First-principles data

HgZnSSe (R3m, rhombohedral) (under biaxial strain of +2% in the (0001) plane) was studied in DFT (PBE) (remark: without LO-TO splitting), where its highest phonon wavenumber at q = 0 (without LO–TO splitting) equals 250 cm^-1.
Within r2SCAN meta-GGA, Al2NP (P-4m2, tetragonal) (remark: without LO-TO splitting) is found to have a highest phonon wavenumber at q = 0 (without LO–TO splitting) of 621 cm^-1.
A two-dimensional (2D) nanosheet of SnSSe was studied in DFT (PBE) (remark: without LO-TO splitting), where its highest phonon wavenumber at q = 0 (without LO–TO splitting) equals 315 cm^-1.
A two-dimensional (2D) nanosheet of ZrSnS4 was studied in DFT (PBEsol) (remark: without LO-TO splitting), where its highest phonon wavenumber at q = 0 (without LO–TO splitting) equals 347 cm^-1.
Within SevenNet-0 (machine-learned potential), Ti4CrFe2Pt (R3m, rhombohedral) (remark: without LO-TO splitting) is found to have a highest phonon wavenumber at q = 0 (without LO–TO splitting) of 247 cm^-1.
Ga2AlAsSb2 (Imm2) was studied in PET-OMat-S (machine-learned potential) (remark: without LO-TO splitting), where its highest phonon wavenumber at q = 0 (without LO–TO splitting) equals 312 cm^-1.
Within PET-MAD-S 1.6 (machine-learned potential), Mg2Sn2STe3 (Pmmm, orthorhombic) (remark: without LO-TO splitting) is found to have a highest phonon wavenumber at q = 0 (without LO–TO splitting) of 238 cm^-1.
Within MACE-MPA-0 (machine-learned potential), full-Heusler LiIrGa2 (remark: without LO-TO splitting) is found to have a highest phonon wavenumber at q = 0 (without LO–TO splitting) of 326 cm^-1.
cubic AlAs (under biaxial strain of -1% in the (001) plane) was studied in PET-OMat-S (machine-learned potential) (remark: without LO-TO splitting), where its highest phonon wavenumber at q = 0 (without LO–TO splitting) equals 353 cm^-1. In the lab, unstrained AlAs (zinc blende, F-43m) shows a highest zone-centre phonon of 363 cm⁻¹ (Raman).
Within DFT-LDA, ordered Ge0.75Si0.25 (P-3m1, trigonal) (remark: without LO-TO splitting) is found to have a highest phonon wavenumber at q = 0 (without LO–TO splitting) of 398 cm^-1.
Within PET-MAD-S 1.6 (machine-learned potential), SrSi2 (Pnma) (remark: without LO-TO splitting) is found to have a highest phonon wavenumber at q = 0 (without LO–TO splitting) of 513 cm^-1.
Al3PAs2 (Imm2) (-2% uniaxial strain along [010]) was studied in DFT (PBEsol) (remark: without LO-TO splitting), where its highest phonon wavenumber at q = 0 (without LO–TO splitting) equals 424 cm^-1.
GeZr2O6 (Immm, orthorhombic) was studied in DFT-LDA (remark: without LO-TO splitting), where its highest phonon wavenumber at q = 0 (without LO–TO splitting) equals 671 cm^-1.
MnRh (Pm-3m) was studied in MACE-MPA-0 (machine-learned potential) (remark: without LO-TO splitting), where its highest phonon wavenumber at q = 0 (without LO–TO splitting) equals 197 cm^-1.
Within GFN1-xTB (tight binding), Ge (P4_32_12, tetragonal) (uniaxial [110] strain of +2.4%) (remark: without LO-TO splitting) is found to have a highest phonon wavenumber at q = 0 (without LO–TO splitting) of 209 cm^-1. Experiment gives unstrained Ge (diamond, Fd-3m) a highest zone-centre phonon of 300.7 cm⁻¹ (single crystal, 298 K, Raman scattering).
Within DFT (PBEsol), Cs2SnI6 (Fm-3m) (+0.75% biaxial strain in the (001) plane) (remark: without LO-TO splitting) is found to have a highest phonon wavenumber at q = 0 (without LO–TO splitting) of 158 cm^-1.
Sc2SnSiO7 (Cm, monoclinic) was studied in MACE-MPA-0+D3(BJ) (machine-learned potential) (remark: without LO-TO splitting), where its highest phonon wavenumber at q = 0 (without LO–TO splitting) equals 1003 cm^-1.
Within PET-MAD-S 1.6+D3(BJ) (machine-learned potential), ordered AlSb0.8As0.2 (I-4, tetragonal) (remark: without LO-TO splitting) is found to have a highest phonon wavenumber at q = 0 (without LO–TO splitting) of 333 cm^-1.
Within DFT (PBE), HfSiC2 (R3m) (+0.75% biaxial strain in the (0001) plane) (remark: without LO-TO splitting) is found to have a highest phonon wavenumber at q = 0 (without LO–TO splitting) of 760 cm^-1.
Within DFT (PBEsol), InSe (I4/mcm, tetragonal) (remark: without LO-TO splitting) is found to have a highest phonon wavenumber at q = 0 (without LO–TO splitting) of 229 cm^-1. In experiments on InSe (gamma (layered), R3m), the highest zone-centre phonon is 227 cm⁻¹ (Raman).
Within DFT (PBEsol), Ba2ZrTiO6 (Fm-3m, cubic) (remark: without LO-TO splitting) is found to have a highest phonon wavenumber at q = 0 (without LO–TO splitting) of 779 cm^-1.
hcp Ru was studied in DFT (PBE) (remark: without LO-TO splitting), where its highest phonon wavenumber at q = 0 (without LO–TO splitting) equals 253 cm^-1.
cubic CoGe was studied in DFT-LDA (remark: without LO-TO splitting), where its highest phonon wavenumber at q = 0 (without LO–TO splitting) equals 302 cm^-1.
Within SevenNet-0 (machine-learned potential), AlNbO4 (P21/c) (remark: without LO-TO splitting) is found to have a highest phonon wavenumber at q = 0 (without LO–TO splitting) of 759 cm^-1.
WMoS2Te2 (P-6m2, hexagonal) (P = 6 GPa) was studied in PBE+D3(BJ) (remark: without LO-TO splitting), where its highest phonon wavenumber at q = 0 (without LO–TO splitting) equals 419 cm^-1.
In4YAs3N8 (P3m1, trigonal) was studied in MACE-MPA-0 (machine-learned potential) (remark: without LO-TO splitting), where its highest phonon wavenumber at q = 0 (without LO–TO splitting) equals 580 cm^-1.
Within DFT (PBEsol), B1 TiC (remark: without LO-TO splitting) is found to have a highest phonon wavenumber at q = 0 (without LO–TO splitting) of 539 cm^-1.
ordered Sn0.5Si0.5O2 (Cmmm, orthorhombic) (under biaxial strain of +0.75% in the (001) plane) was studied in DFT (PBEsol) (remark: without LO-TO splitting), where its highest phonon wavenumber at q = 0 (without LO–TO splitting) equals 811 cm^-1.
Within PET-OMat-S (machine-learned potential), FeTeSe (Pmn2_1, orthorhombic) (uniaxial [010] strain of +1.5%) (remark: without LO-TO splitting) is found to have a highest phonon wavenumber at q = 0 (without LO–TO splitting) of 271 cm^-1.
Within PET-MAD-S 1.6 (machine-learned potential), ordered Si0.5Ge0.25Sn0.25 (R3m, rhombohedral) (remark: without LO-TO splitting) is found to have a highest phonon wavenumber at q = 0 (without LO–TO splitting) of 389 cm^-1.
Within r2SCAN meta-GGA, marcasite-type OsP2 (uniaxial [100] strain of -2%) (remark: without LO-TO splitting) is found to have a highest phonon wavenumber at q = 0 (without LO–TO splitting) of 543 cm^-1.
Within PET-OMat-S (machine-learned potential), V6AlSiC4 (P-6m2, hexagonal) (remark: without LO-TO splitting) is found to have a highest phonon wavenumber at q = 0 (without LO–TO splitting) of 700 cm^-1.